With r²SCAN+rVV10, we obtain for the reaction BCl3(g) → BCl2* + Cl* (dissociative adsorption; BCl2 goes to the Si rest atom and Cl to the Si adatom) at an adatom and the nearest rest atom (bare Si and bare Si) on clean Si(111)-2×2 with adatoms (computational cell spanning 1.54 nm^2) a saddle-point distance R(B···Si) of the bond formed in the reaction of 2.06 Å, a saddle-point distance R(Cl···Si) of the bond formed in the reaction of 2.48 Å and a saddle-point distance R(B···Cl) of the bond broken in the reaction of 2.10 Å.
Calculations on cyclo[CH(SiH2)CHCHCHCH] adsorbed on Si-terminated C49-TiSi2(021) (axes a < c < b) with rev-vdW-DF2 yield a shortest Si_ads–Si_surf distance of 2.66 Å, a smallest bond length between Si of the adsorbate and Ti of the surface of 2.72 Å, a smallest bond length between H of the adsorbate and Ti of the surface of 1.93 Å, a smallest bond length between C of the adsorbate and Si of the surface of 1.95 Å, a length of the longest Si-H bond within the adsorbed species of 1.62 Å and an intra-adsorbate Si–C bond length of 1.96 Å.
Calculations on the Be–Sr pair (neutral atoms, isolated) (lowest-lying state found, classical elastic scattering, repulsive part of the interaction, vs. relative kinetic energy) with scalar-relativistic PBE0 (remark: not checked against measurements) yield a diffusion cross section at 100 eV of 2.42 Å², a diffusion cross section at 300 eV of 1.22 Å², a diffusion cross section at 1000 eV of 0.516 Å² and a diffusion cross section at 3000 eV of 0.199 Å².
With r²SCAN+rVV10, we obtain for the etch step (*O)2SiF2 + CF2(g) → (*O)SiF2-CF2-*O (CF2 inserting into the Si-O back bond) on amorphous SiO2 with 4.1 F per nm² (at a site with one Si that starts bonded to F at 1.56, F at 1.58, O at 1.60 and O at 1.61 Å, whose 1.61 Å bond breaks, 1.45 nm² cell) (remark: one patch of a glass that a learned potential made; one site of one small amorphous model; the surface is metastable, as it has a lower form) a Si-C distance at the transition state (a bond that the reaction forms) of 1.92 Å, a O-C distance at the transition state (a bond that the reaction forms) of 1.62 Å, a silicon–oxygen separation in the transition state for the bond that breaks of 1.87 Å and a lower bound on the magnitude of the TS imaginary frequency of 202 cm⁻¹.
With HSE06 on r²SCAN+rVV10 geometries, we obtain for antipolar Pbca ZrO2 co-doped with 12.5% La and 6.25% Ge on the cation sublattice and charge-compensated by 3.12% vacancies on the O sublattice (no applied stress, one SQS realization with cell contents Zr26La4Ge2O62) (remark: not checked against measurements; the polar phase is strongly distorted; a more distorted form of the stress-free polar phase is lower; the antipolar phase is strongly distorted) a relative energy with respect to the ferroelectric Pca2_1 phase of 2.2 meV per formula unit.
Calculations on an F atom (in F3Si; bonded to Si, and to Zr of the surface) of reacted SiF4 (split into F3Si (on O and Zr) and F (on Zr)) on bare, unpassivated (-111) surface of the monoclinic polymorph of ZrO2 (surface coverage 0.75 nm⁻²) with r²SCAN ΔSCF on r²SCAN+rVV10 geometries (remark: not checked against measurements; other products may be lower) yield a F 1s binding energy minus that of F bonded to Si in gaseous SiF4 of -1.70 eV, an initial-state part of BE(F 1s) − BE(1s of Si-bonded F in SiF4 gas) of 0.24 eV and a final-state effect on the F 1s core-electron binding energy shift from F bonded to Si in gaseous SiF4 of -1.94 eV.
Calculations on the aqueous oxidation of the Si-Si bond of SiH(SiH3)2-SiH3 (a cluster model of silicon) by peracetic acid with HF (microsolvated by 3 additional waters, 1 M etchant with its components preassociated, oxidation in a single step) with LC-ωPBE-D3(BJ)/SMD//B3LYP-D4 (remark: this method missed its lab check) yield a G(reactant complex) − G(separated reactants) at 25 °C of 23.5 kJ/mol, a Gibbs energy of the transition state relative to the separated reactants (2 Si-O bonds form, Si-Si breaks, O-O breaks and 2 H transfers, 25 °C) of 137.1 kJ/mol and a ΔG(separated reactants → product complex) at 25 °C of -452.4 kJ/mol.
With ωB97X-D3(BJ), we obtain for the metathesis reaction RhCl(PF3)2 + AlH(CH3)2 → RhH(PF3)2 + Al(CH3)2Cl in the gas phase a r(Rh–Cl) of the reacting bond in the first reactant of 2.26 Å, a Mayer bond order of the reacting Rh-Cl bond in the first reactant of 0.86, a Hirshfeld stockholder charge of the first reactant's rhodium atom of 0.13 e, a r(Al-H) for the reacting bond of reactant 2 of 1.59 Å, a Mayer bond order of the reacting Al-H bond in the second reactant of 0.94 and a Hirshfeld charge on Al in the second reactant of 0.55 e.
Calculations on an Rh atom inserted into amorphous Si3N4 (in charge state +1, mean value across supercells) with r²SCAN+rVV10 on r²SCAN geometries (remark: not checked against measurements; a learned potential made the glass; the guest binds to a flaw of the glass in some cells; a lower path may be missing) yield a migration energy barrier to a distance of 10 Å, referenced to the lowest site of 3.78 eV.
Calculations on the surface step CHNH(ads) → HCN(ads) + H(ads) on CsCl-structured RuSi(110) with mixed Ru/Si termination with RPBE//rev-vdW-DF2 (remark: not checked against measurements) yield a reaction energy with each species adsorbed separately of 0.48 eV.
With r²SCAN+rVV10, we obtain for Pca2₁ Hf0.5Zr0.5O2 with 6.25% Gd on cation sites, compensated by vacancies on 1.56% of O sites (on a (111) polar-phase template at -2% epitaxial strain, in its own energetically favored orientation, one Hf15Zr15Gd2O63 quasirandom configuration) an effective coordination number of oxygen of 3.4 and an average bond length of O of 2.127 Å.
With PBE0-D3(BJ)//ωB97X-D3(BJ), we obtain for the Cl⁻ + HfCl2⁺ ion-pair channel of gas-phase HfCl3 under electron impact (remark: not checked against measurements) a thermodynamic threshold energy at 0 K of 9.12 eV.
Calculations on S at a subsurface interstitial site of the Ni/Si-terminated NiSi(111) surface (axes b < a < c, 1.3 S atoms/nm², most stable site up to 2.15 Å deep) with rev-vdW-DF2 (remark: a whole plane shifted sideways, so it may depend on the slab's size; metastable, as a structure with a displaced host atom lies over 1 eV lower) yield a largest host-lattice atomic displacement u_max of 1.03 Å and a host deformation energy of 3.36 eV.
Calculations on a C atom (bonded to 2 O and C) of intact adsorbed EtCOOH on Mo(110) with one threefold-site O atom per two top-layer Mo atoms (2×1 periodicity) (surface coverage 0.89 nm⁻²) with PBEsol ΔSCF on r²SCAN+rVV10 geometries (remark: its lab check passed, but had no case like this) yield a BE(C 1s) relative to the Fermi edge with single-line experimental calibration of 287.48 eV.
With r²SCAN+rVV10, we obtain for single-atom Au on a suspended graphene sheet with a 4O-substituted divacancy rim (remark: not checked against measurements) a penetration barrier through the sheet from the landing site of 2.44 eV.
Calculations on a single Mo adatom on Cu(100) with Mo in a quarter of its top layer with transition-state theory on RPBE with PBEsol's prefactor (remark: not checked against measurements; the program warned about an electronic state; the added element's arrangement is assumed) yield a surface-diffusion hop rate per path, lowest-barrier direction, 25 °C of 1.8e-06 s⁻¹, a surface-diffusion hop rate per path, lowest-barrier direction, 100 °C of 0.0094 s⁻¹, a surface-diffusion hop rate per path, lowest-barrier direction, 250 °C of 170 s⁻¹ and a surface-diffusion hop rate per path, lowest-barrier direction, 400 °C of 38000 s⁻¹.
Calculations on CNH* → CN* + H* on Ni(111) with rev-vdW-DF2 (remark: this method missed its lab check) yield a reaction barrier measured from the adsorbed reactant of 1.05 eV.
With r²SCAN+rVV10, we obtain for a shorted capacitor of monoclinic (P21/c) Hf0.5Zr0.5O2 (001) between Mo(110) electrodes (8 cation planes thick, ordered alloy, clamped to the polar phase's lattice, twofold axis a along the polar phase's long axis, bcc Mo strained to fit the film, abrupt single-domain model) (remark: not checked against measurements) a second in-plane principal strain ε_2 of the electrode lattice-matched to the film (tension positive) of 0.7 % and a maximum in-plane principal strain applied to the electrode to match the film (positive for tension) of 2.6 %.
Calculations on an O atom (of a hydroxyl; neighbours Ga at 1.90 Å (which has 4 O), Zn at 1.99 Å (4 O); H at 0.966 Å; 0.97 Å from the defect) at interstitial H (charge +1; as a hydroxyl; nearest metals Ga at 2.4 Å, Zn at 2.5 Å, Zn at 2.6 Å, Zn at 3.1 Å and Ga at 3.2 Å) in amorphous In-Ga-Zn oxide (In:Ga:Zn = 5:1:3) with r²SCAN with a full core hole (remark: such values missed their lab check; a learned potential made the glass; includes a lasting rearrangement of the glass) yield an O K-edge onset energy relative to that of the same atom in the defect-free cell of 1.53 eV and an O K-edge absorption centroid shift relative to the same atom without the defect of 0.84 eV.
With r²SCAN+rVV10, we obtain for an unsupported 8-cation-layer (011) slab cleaved from ferroelectric o-HfO2 (Pca21) (polar c axis, 1 O replaced with Cl (2 Cl per O) on each face of a 37 Å² surface cell) (remark: not checked against measurements; it may have no barrier to the lower form; only metastable) an average net cation charge from Bader analysis in cation layer 7, counted from the face with positive bound charge of 2.66 e and an average net cation charge from Bader analysis in cation layer 8, counted from the face with positive bound charge of 2.60 e.
With r²SCAN+rVV10, we obtain for halite-type AlN with erbium replacing 33.3% of the host cations (no applied stress, one SQS realization with cell contents Al32Er16N48) an effective coordination number of aluminum of 4.8, an average bond length of Al of 2.018 Å, an effective coordination number of erbium of 5.5, an average bond length of Er of 2.307 Å, an effective coordination number of nitrogen of 4.5 and an average bond length of N of 2.079 Å.
With RPBE//rev-vdW-DF2, we obtain for the (2 0 1) face of iridium monosilicide (IrSi) [Pnma] (outer planes as cut: IrSi/Ir/Si/Si at depths of 0.0/0.2/0.6/0.9 Å, axes: 5.6 × 3.3 × 6.3 Å) (remark: not checked against measurements) a WF of 4.54 eV. As measured, IrSi (Pnma) has a work function of 5.08 eV (photoemission in UHV).
With B2GP-PLYP-D3(BJ)//ωB97X-D3(BJ), we obtain for gaseous IrF(NH2)⁻ (triplet, anion of: amidofluoroiridium) (remark: the singlet is spin-contaminated, so the true gap may differ much) an E_el(S = 0) − E_el(S = 1) of 0.19 eV.
With r²SCAN+rVV10, we obtain for Hf(OMe)4 adsorbed on bare Co(0001) (coverage 0.68 per nm², intact) a q_ads (Bader, net) of -0.16 e, a work function shift upon adsorption of -0.92 eV and an adsorbate spin magnetic moment from Hirshfeld partitioning (absolute value) of 0.05 μB.
Calculations on the gas-phase reaction InH2(vinyl) → InH2 + vinyl with ωB97M-V//PBE0-D3(BJ) (remark: not checked against measurements) yield a bond strength as the dissociation enthalpy at T = 298 K of 306.1 kJ/mol, a Gibbs free energy of reaction at 298 K and 1 bar of 259 kJ/mol, a Gibbs free energy of reaction at 500 K and 1 bar of 227 kJ/mol and a Gibbs free energy of reaction at 700 K and 1 bar of 196 kJ/mol.
With rev-vdW-DF2//PBE0-D3(BJ), we obtain for the gas-phase reaction AlH(CH3)Br → Al(CH3) + HBr (remark: the same calculation in ωB97M-V missed its lab check) a ΔH_r(T = 298 K) of 257.2 kJ/mol.
Calculations on a 3-layer stack of BN in Ab Ba Ab stacking (atomic planes listed from the bottom, A/B/C for anions and a/b/c for cations) with LDA (remark: not checked against measurements) yield a lattice constant (fixed at the monolayer value) of 2.489 Å, a potential step (top vacuum minus bottom vacuum) of 0.0 mV and an out-of-plane polarization P_2D (positive upward) of 0.000 pC/m.
Calculations on bulk PbTiO3 with the polar tetragonal P4mm structure (at -1% biaxial strain in its (001) plane) with PBEsol on r²SCAN+rVV10 geometries (remark: not checked against measurements) yield an optical permittivity normal to (001) of 6.59.
Calculations on an unsupported 10-cation-layer (101) slab cleaved from ferroelectric o-Hf0.5Zr0.5O2 (Pca21) (polarization along the c axis, alternating Hf/Zr layers, bare surfaces) with r²SCAN+rVV10 (remark: not checked against measurements) yield an average metal–oxygen bond distance for O bonded to 2 cations at the negatively poled surface of 1.99 Å, a mean atoms-in-molecules (AIM) charge per O atom bonded to 2 cations at the negative (P−) polar face of -1.24 e, an average metal–oxygen bond distance for O bonded to 3 cations at the negatively poled surface of 2.14 Å and a mean atoms-in-molecules (AIM) charge per O atom bonded to 3 cations at the negative (P−) polar face of -1.31 e.
Calculations on Be-alloyed rock-salt MgO containing 2 Be in place of Mg per 16 formula units (one quasi-random cell, (111) film at -1% biaxial strain, space group P1, pseudocubic axes a ≤ b ≤ c, single domain at 0 K and fixed strain) with r²SCAN+rVV10 with PBEsol's Born charges and ε∞ (remark: not checked against measurements; r2SCAN+rVV10 misses the rise in permittivity seen in real (Be,Mg)O films) yield an out-of-plane dielectric constant between fields of ±1 MV/cm of 9.30, an electric-field-induced polarisation normal to the film plane at 1 MV/cm of 0.74 μC cm⁻² and an energy-storage density W at 1 MV/cm normal to the film of 0.37 J/cm³.
With HSE06 (relaxed in HSE06), we obtain for an O vacancy holding two H in amorphous In-Ga-Zn oxide (In:Ga:Zn = 3:1:2) (averaged across sites) (remark: a learned potential made the glass; not checked against measurements; the RPA puts such levels lower in energy) a trap depth E_c − E_t (0/2+) of -0.85 eV and an E_C − ε(+2/0) after any downhill hop in each charge state of -0.75 eV.
Calculations on a Ga atom (bonded to 4 O; 3.35 Å from the defect) at interstitial H (charge -1; as H on metal; nearest metals Ga at 1.8 Å, In at 1.9 Å, In at 2.7 Å, Ga at 2.9 Å and Ga at 3.4 Å) in amorphous indium-gallium oxide (1:2 In:Ga) with HSE06 on r²SCAN geometries (remark: such values missed their lab check; a learned potential made the glass; usually not the lowest form at this charge) yield a NQCC C_Q for Ga-71 of -12.9 MHz.